{"compound": "CrRh6Ag", "space_group": "P4/mmm", "method": "r2SCAN", "N(E) within ~0.2 eV of EF [states/eV per atom]": 0.979, "spin polarization ratio near the Fermi energy [%]": 33.22, "isotropic shear modulus μ (Hill approximation) [GPa]": 116.2, "Hill-averaged Young's modulus [GPa]": 297.4, "second-order elastic constant C11 [GPa]": 334.1, "second-order elastic constant C12 [GPa]": 180.7}
{"compound": "SrAg2Se2", "space_group": "C2/c", "method": "r2SCAN", "computed E_gap [eV]": 1.06}
{"compound": "Ca3Ti2O7", "space_group": "I4/mmm", "method": "OFR2", "cell volume per atom [Å^3/atom]": 11.9}
{"compound": "La₂PdAuO₆", "space_group": "R-3, rhombohedral", "method": "SevenNet-l3i5 (machine-learned potential)", "second-order elastic constant C11 [GPa]": 143.2, "second-order elastic constant C12 [GPa]": 160.3, "second-order elastic constant C13 [GPa]": 75.83, "second-order elastic constant C33 [GPa]": 129.5, "second-order elastic constant C44 [GPa]": -23.86}
{"compound": "W₃Se₄", "space_group": "P6₃/m, hexagonal", "method": "vdW-DF-cx", "cell volume per atom [Å^3/atom]": 20.5}
{"compound": "YRu₃Si₂", "space_group": "P6/mmm, hexagonal", "system": "(10-10) biaxial strain, ε = -1%", "method": "optB88-vdW", "remark": "doubtful", "N(E) within ~0.2 eV of EF [states/eV per atom]": 0.883}
{"compound": "strontium metaniobate", "space_group": "P-31m, trigonal", "system": "(0001) biaxial strain, ε = -0.8%", "method": "vdW-DF2", "remark": "doubtful", "CBM effective mass [m0]": 1.52}
{"compound": "LiCuSe", "space_group": "P6₃/mmc, hexagonal", "method": "r2SCAN", "computed minimum direct band gap [eV]": 0.814}
{"compound": "Ir₃Fe", "space_group": "Cmcm, orthorhombic", "system": "(001) biaxial strain, ε = +2%", "method": "HSE06", "total magnetic moment per atom [μB per atom]": 0.00}
{"compound": "YLi₂Ga₂", "space_group": "I4/mmm, tetragonal", "method": "PET-OMat-S (machine-learned potential)", "cell volume per atom [Å^3/atom]": 18.7}
{"compound": "Ag2CdSnSe2Te2", "space_group": "Fmm2", "method": "PBEsol", "cell volume per atom [Å^3/atom]": 29.9}
{"compound": "NaGeO", "space_group": "I4/mmm", "method": "HSE06", "computed E_gap [eV]": 0.00}
{"compound": "ordered Co₃Al₂.₅Ga₁.₅", "space_group": "Pm, monoclinic", "system": "ordered Pm structure with 42% unlike-atom pairs", "method": "PET-OMat-S (machine-learned potential)", "ΔE relative to the Pm ordered structure (75% unlike pairs) [meV atom⁻¹]": 3.357}
{"compound": "Ti2HfMoC4", "space_group": "C2/m", "method": "PET-OMat-S (machine-learned potential)", "softest optical mode frequency at q = 0 (negative if unstable) [cm⁻¹]": 139.8}
{"compound": "MgHfNi₄", "space_group": "F-43m, cubic", "method": "PBEsol", "N(E) within ~0.2 eV of EF [states/eV per atom]": 0.694, "isotropic shear modulus μ (Hill approximation) [GPa]": 81.53, "Hill-averaged Young's modulus [GPa]": 211.6, "second-order elastic constant C11 [GPa]": 256.3, "second-order elastic constant C12 [GPa]": 133.2, "second-order elastic constant C44 [GPa]": 98.42}
{"compound": "magnesium pyrovanadate", "space_group": "P-1, triclinic", "system": "under uniaxial strain of +1% in the [010] direction, other dimensions fixed", "method": "r2SCAN", "energy difference ΔE with respect to the unstrained lattice [meV atom⁻¹]": 0.544, "axial stress under uniaxial loading (tensile positive) [GPa]": 1.392}
{"compound": "palmierite-type strontium orthovanadate", "system": "(0001) biaxial strain, ε = -1.5%", "method": "CHGNet 0.3.0 (machine-learned potential)", "cell volume per atom [Å^3/atom]": 14.4, "measured": "unstrained Sr3V2O8 (R-3m): volume = 14.10 Å³/atom (diffraction)"}
{"compound": "LuAgMo₂O₈", "space_group": "P-3m1, trigonal", "system": "at a pressure of 15 GPa", "method": "r2SCAN+SOC", "computed E_gap [eV]": 2.70, "measured": "LuAgMo2O8 (scheelite-type, I41/a) at ambient pressure: band gap = 3.08 eV"}
{"compound": "CsScSSe", "space_group": "R3m, rhombohedral", "method": "SevenNet-l3i5 (machine-learned potential)", "softest optical mode frequency at q = 0 (negative if unstable) [cm⁻¹]": 57.08}
{"compound": "hexagonal tungstic oxide", "space_group": "P6/mmm, hexagonal", "system": "+3.38% shear, axes [1-100] and [0001]", "method": "evGW0@PBEsol", "computed E_gap [eV]": 1.52, "measured": "WO3 (P6/mmm): band gap = 2.81 eV (nanostructure, UV-vis diffuse reflectance)"}
{"compound": "CoRu2Au", "space_group": "P4/mmm", "method": "PET-OMat-S (machine-learned potential)", "softest optical mode frequency at q = 0 (negative if unstable) [cm⁻¹]": 90.13}
{"compound": "MnIn₂SnO₆", "space_group": "R3, rhombohedral", "system": "+3% (10-10) biaxial strain, out-of-plane dimension fixed", "method": "r2SCAN", "mean nearest-neighbor separation [Å]": 2.122, "shortest center-to-vertex distance in the Mn coordination polyhedron [Å]": 2.139, "distance from Mn to its farthest first-shell neighbor [Å]": 2.450}
{"compound": "YPt3B2", "space_group": "P6/mmm", "system": "on the lattice of YRu3B2", "method": "HSE12s", "N(E) within ~0.2 eV of EF [states/eV per atom]": 0.547}
{"compound": "RbKNaSb", "space_group": "P6₃mc, hexagonal", "method": "r2SCAN", "ΔHf [eV atom⁻¹]": -0.57}